## Zn2Na2CS (space group P4mm, No. 99)
GGA-PBEsol results
formation energy from the elements: -0.05 eV per atom

## AlBN2 (space group Amm2, No. 38)
HSE06 hybrid DFT results
calculated smallest direct gap: 4.346 eV

## Nb3W2 (space group Fmmm, No. 69)
PET-OMAD-S (machine-learned potential) results
remark: without LO-TO splitting
top zone-centre optical mode: 198 1/cm

## A15 GaV3 (space group Pm-3n, No. 223), no spin
r2SCAN meta-GGA results
atomic volume: 13.5 Å³/atom

## Sn2Zn3Pt3 (space group Pm, No. 6), +0.8% uniaxial strain along [010]
SevenNet-0 (machine-learned potential) results
elastic strain energy: 0.160 meV per atom
tension-positive uniaxial stress: 0.349 GPa

## ScN (space group P63/mmc, No. 194), -1.5% biaxial strain in the (0001) plane
DFT-LDA results
atomic volume: 12.5 Å³/atom
experiment: unstrained ScN (Fm-3m): volume = 11.39 Å³/atom (diffraction)

## SnIn6Au2 (space group P-3m1, No. 164), -1.2% biaxial strain in the (0001) plane
r2SCAN meta-GGA results
average in-plane stress (tensile positive): -1.176 GPa

## FePO4 (space group P6422, No. 181)
revTPSS results
remark: not the ground state; doubtful: it includes the strain energy of another functional's geometry
relative energy E_rel (reference: P3121 structure): 6.99 meV per atom

## Re2CoSi (space group F-43m)
r2SCAN meta-GGA results
net spin moment: 0.53 μB per atom

## hexagonal Na3Sb (space group P63/mmc, No. 194)
GGA-PBEsol results
atomic volume: 28.9 Å³/atom
experiment: volume = 29.48 Å³/atom (diffraction)

## MnFe2Ge (space group Fm-3m)
GGA-PBE results
remark: not the ground state
net spin moment: 0.75 μB per atom
experiment: MnFe2Ge (alloy, P63/mmc): saturation moment per atom = 1.275 μB (10 K, SQUID magnetometry up to 5 T)

## YLaO3 (space group P-3m1, No. 164), +0.5% biaxial strain in the (10-10) plane
GGA-PBEsol results
cell parameter along the c axis: 11.89 Å
ρ_calc: 6.243 g/cc
mean NN distance: 2.327 Å
shortest center-to-vertex distance in the Y coordination polyhedron: 2.245 Å
maximum first-shell bond length around yttrium: 2.249 Å
strain perpendicular to the (10-10) plane: -0.626 %

## hexagonal Y2O3 (space group P-3m1, No. 164), at 5 GPa
PBE0 results
calculated bandgap: 6.55 eV
experiment: Y2O3 (Ia-3) at ambient pressure: band gap = 5.6 eV (approximate)

## MnCrTi2 (space group Fm-3m)
MACE-MPA-0 (machine-learned potential) results
atomic volume: 13.4 Å³/atom

## V2Se3S, sheet
PET-OMat-S (machine-learned potential) results
formation energy from the elements: -0.74 eV per atom

## AuLi2Ge (space group F-43m, No. 216), at 3 GPa
r2SCAN meta-GGA results
density of states N(E) averaged over approximately EF ± 0.2 eV: 0.240 states/eV per atom
average electron speed at the Fermi level: 10.29 10⁵ m/s

## SnGeSi5C5 (space group Cm), -2% biaxial strain in the (001) plane
r2SCAN meta-GGA results
density of states N(E) averaged over approximately EF ± 0.4 eV: 0.131 states/eV per atom
elastic strain energy: 8.579 meV per atom
average in-plane stress (tensile positive): -4.220 GPa

## 1T-HfS2 (space group P-3m1, No. 164)
PBE+D3(BJ) results
unit-cell parameter a: 3.598 Å
cell parameter along the c axis: 5.755 Å
ρ_calc: 6.242 g/cc
mean NN distance: 2.536 Å
shortest center-to-vertex distance in the Hf coordination polyhedron: 2.536 Å
maximum first-shell bond length around hafnium: 2.536 Å
experiment: a = 3.63, c = 5.86 Å (1T layered), density = 6 g/cm³ (hexagonal)

## willemite-II Si3N4 (space group I-43d)
GFN1-xTB (tight binding) results
relative energy E_rel (reference: P31c structure): 68.16 meV per atom

## LiNbO2 (space group P3m1)
GGA-PBE results
density of states N(E) averaged over approximately EF ± 0.4 eV: 0.266 states/eV per atom
total-energy difference E − E(ordered P63/mmc): 262.6 meV per atom

## ordered In0.5Al0.5N (space group P3m1, No. 156), -1% biaxial strain in the (0001) plane
HSE06@PBE results
calculated smallest direct gap: 2.020 eV
experiment: In0.5Al0.5N (alloy, wurtzite, P63mc): optical gap = 2.56 eV (film, sputtered on sapphire, degenerate n-type 10^20-10^21 cm-3, Burstein-Moss shifted)

## Zn5Ag2Mn3 (space group P4/mmm, No. 123)
MACE-MPA-0 (machine-learned potential) results
lowest optical-branch frequency at the BZ center (negative for an imaginary mode): 47.40 1/cm

## CuSe (space group P4/nmm, No. 129)
PBE+D3(BJ) results
atomic volume: 18.0 Å³/atom
experiment: CuSe (P63/mmc): volume = 19.31 Å³/atom (diffraction)

## Cs2Al2SO3 (space group R-3m)
GGA-PBE results
unit-cell parameter a: 5.839 Å
cell parameter along the c axis: 17.03 Å
ρ_calc: 3.962 g/cc
mean NN distance: 2.255 Å

## YIn4N5 (space group R-3m)
r2SCAN meta-GGA results
remark: doubtful
harmonic mean of the directional hole effective masses: 0.438 m0

## NaCl-type AlP
r2SCAN meta-GGA results
density of states N(E) averaged over approximately EF ± 0.2 eV: 0.288 states/eV per atom
average electron speed at the Fermi level: 6.360 10⁵ m/s

## Ca4PSbO (space group I4mm), +0.8% biaxial strain in the (001) plane
GGA-PBE results
CBM effective mass: 0.27 m0

## Ni4Ti3 (space group R-3, No. 148)
PET-OMat-S (machine-learned potential) results
formation energy from the elements: -0.41 eV per atom

## WNbS2Te2 (space group P3m1, No. 156), -3% uniaxial strain along [11-20]
PBE+D3(BJ) results
atomic volume: 20.9 Å³/atom

## ordered Hf0.5Ti0.5S2 (space group P-4m2, No. 115)
MACE-MPA-0 (machine-learned potential) results
lowest optical-branch frequency at the BZ center (negative for an imaginary mode): 24.41 1/cm

## ordered NiGe0.5Si0.5 (space group P21/m, No. 11), at 2.5 GPa
MS2 results
calculated bandgap: 0.00 eV

## RuHfC (space group P-62m, No. 189)
PET-MAD-S 1.6 (machine-learned potential) results
bulk modulus B0: 245 GPa